First-principles data

WPt2 (C2/m, no. 12) was studied in DFT (r2SCAN), where its lattice parameter a equals 4.837 Å, its b-axis length equals 8.306 Å, its lattice parameter c equals 2.776 Å, its density equals 20.87 g/cm3, its avg. NN distance r_NN equals 2.731 Å and its mean bond length at the W site for 12-fold coordination equals 2.777 Å.

Within r2SCAN+rVV10, a chlorine atom occupying a bromine lattice site (next to 3 Mn) in MnFeBr4 (R-3m, no. 166) (sublattice concentration 1/16) is found to have a lattice parameter a of 3.770 Å, a lattice parameter c of 37.36 Å, a mean distance between the dopant and its 3 nearest neighbours of 2.546 Å and a relative change in volume per atom of -0.279 %.

CuNiO2 (C2/m) was studied in DFT (r2SCAN) (remark: doubtful), where its lattice parameter a equals 5.423 Å, its b-axis length equals 2.820 Å, its lattice parameter c equals 5.569 Å, its density equals 6.716 g/cm3, its avg. NN distance r_NN equals 1.985 Å and its interaxial angle β in the conventional cell equals 116.4 °.

Pt2Al3 (P-3m1) was studied in DFT (r2SCAN), where its lattice parameter a equals 4.207 Å, its lattice parameter c equals 5.194 Å, its density equals 9.828 g/cm3, its avg. NN distance r_NN equals 2.513 Å and its shortest nearest-neighbor distance equals 2.496 Å. Experiment gives it a = 4.207, c = 5.173 Å (Ni2Al3 type, powder XRD with LaB6 standard). Experiment gives Pt2Al3 (phase not stated) a density of 9.862 g/cm³ (phase stable below 1794 K, X-ray).

A phosphorus atom occupying a tellurium lattice site in Sn3AsTe2 (P-1, no. 2) (sublattice concentration 1/12) was studied in DFT-PBEsol, where its lattice parameter a equals 6.007 Å, its b-axis length equals 7.480 Å, its lattice parameter c equals 8.479 Å, its mean distance between the dopant and its 6 nearest neighbours equals 2.852 Å and its relative change in volume per atom equals -2.101 %.

chalcopyrite CuAlSe2 (I-42d) was studied in DFT (r2SCAN), where its lattice parameter a equals 5.597 Å and its lattice parameter c equals 11.04 Å. As measured, it has a = 5.602, c = 10.944 Å (chalcopyrite).

Within DFT (r2SCAN), FeAg3F7 (Cmmm, no. 65) (remark: not the ground state) is found to have a lattice parameter a of 7.439 Å, a b-axis length of 10.65 Å and a lattice parameter c of 3.908 Å.

Within DFT (r2SCAN), a phosphorus atom occupying a selenium lattice site in Hg2Zn2SeTe3 (R3m, no. 160) (sublattice concentration 1/4) is found to have a lattice parameter a of 4.356 Å, a lattice parameter c of 43.79 Å, a mean distance between the dopant and its 4 nearest neighbours of 2.364 Å and a relative change in volume per atom of -1.438 %.

Within r2SCAN+D3(BJ), Zr2Br3Cl3 (P-62m) is found to have a lattice parameter a of 6.642 Å and a lattice parameter c of 6.134 Å.

A gallium atom occupying a cobalt lattice site (next to 4 Co, 6 Fe and 4 Ni) in Fe3Co3Ni (P1, no. 1) (sublattice concentration 1/12) was studied in DFT-PBEsol, where its lattice parameter a equals 2.424 Å, its b-axis length equals 3.945 Å, its lattice parameter c equals 8.275 Å, its mean distance between the dopant and its 14 nearest neighbours equals 2.601 Å and its relative change in volume per atom equals 0.632 %.

Within DFT (r2SCAN), an antimony atom occupying a vanadium lattice site in α-vanadia (sublattice concentration 1/8) is found to have a lattice parameter a of 3.577 Å and a mean distance between the dopant and its 5 nearest neighbours of 1.940 Å.

Cs2La2SSe3 (P3m1, no. 156) was studied in DFT (r2SCAN), where its lattice parameter a equals 4.443 Å and its lattice parameter c equals 16.60 Å.

Within DFT (r2SCAN), a mercury atom occupying an indium lattice site (site 1 of 2) in In2Al5As7 (R3m, no. 160) (sublattice concentration 1/6) is found to have a lattice parameter a of 4.084 Å, a lattice parameter c of 70.76 Å, a mean distance between the dopant and its 4 nearest neighbours of 2.603 Å and a relative change in volume per atom of -0.210 %.

Co2Ni3Si10 (I4/mmm, no. 139) was studied in DFT (r2SCAN), where its lattice parameter a equals 3.771 Å and its lattice parameter c equals 26.76 Å.

Nb substituting for Sn in LiNbO3-type ZnSnO3 (R3c) (12.5% Nb) was studied in DFT (r2SCAN), where its lattice parameter a equals 5.283 Å, its lattice parameter c equals 14.08 Å, its mean distance between the dopant and its 6 nearest neighbours equals 2.017 Å and its relative change in volume per atom equals 0.949 %.

A germanium atom occupying an arsenic lattice site (next to 4 Al) in Ga3Al2As3Sb2 (C2, no. 5) (sublattice concentration 1/9) was studied in DFT (r2SCAN), where its lattice parameter a equals 5.841 Å, its b-axis length equals 29.58 Å, its lattice parameter c equals 4.151 Å, its mean distance between the dopant and its 4 nearest neighbours equals 2.453 Å and its relative change in volume per atom equals 0.152 %.